First-principles data

When Br₃I (No. 2) (at 2 GPa) is calculated with HSE06+D3 (remark: doubtful), the electron band mass is 0.31 mₑ.
We ran DFT (PBEsol) on Cu₄Ti₃ (No. 139) ([110] axis strained uniaxially by -0.75%) and found that its calculated band gap Eg is 0.00 eV.
When B1 scandium phosphide is calculated with HSE06 hybrid DFT, the cell volume per atom is 18.7 Å^3/atom. Experimentally, ScP (Fm-3m) has a volume of 18.74 Å³/atom (diffraction).
We ran SevenNet-l3i5 (machine-learned potential) on Mn₂P₂Zr (No. 139) (remark: doubtful: it relaxed to a cell whose proportions differ from the given one's by over 8%) and found that its cell volume per atom is 13.8 Å^3/atom.
We ran r2SCAN meta-GGA on PdPt₃Si₄ (No. 9) and found that its enthalpy of formation is -0.65 eV atom⁻¹.
When Cs₃In₃Sb₂ (No. 166) is calculated with r2SCAN meta-GGA, the cell volume per atom is 39.1 Å^3/atom.
We ran PET-OMAD-S (machine-learned potential) on MoN₄Zr₄ (No. 87) and found that its C44 is 103.4 GPa, its isotropic Poisson ratio (VRH) is 0.272, its polycrystalline P-wave velocity is 6.980 km s⁻¹, its polycrystalline shear wave velocity is 3.904 km s⁻¹ and its ΘD (elastic) is 558.4 K.
We ran DFT (PBEsol) on V5Ge (Cmmm) and found that its cell volume per atom is 13.1 Å^3/atom.
When CuGeF6 (R-3) (on the lattice of CuSiF6) is calculated with r2SCAN meta-GGA, the magnetization M is 0.12 μ_B/atom.
When N₈Si₃Sn₃ (No. 5) ([001] axis strained uniaxially by +1%) is calculated with DFT (PBEsol), the calculated smallest direct gap is 1.423 eV.
When H₆PdRb₂ (No. 225) is calculated with PET-MAD-S 1.6 (machine-learned potential), the polycrystalline P-wave velocity is 2.406 km s⁻¹, the polycrystalline shear wave velocity is 0.950 km s⁻¹ and the ΘD (elastic) is 124.8 K.
When Mo2Ru3 (I4/mmm) is calculated with r2SCAN meta-GGA, the volumetric mass density is 11.07 g/cm³, the average nearest-neighbor distance is 2.588 Å, the unit-cell edge length a is 3.165 Å, the unit cell dimension c is 14.83 Å and the average of the 8 shortest interatomic distances from the Mo site is 2.655 Å.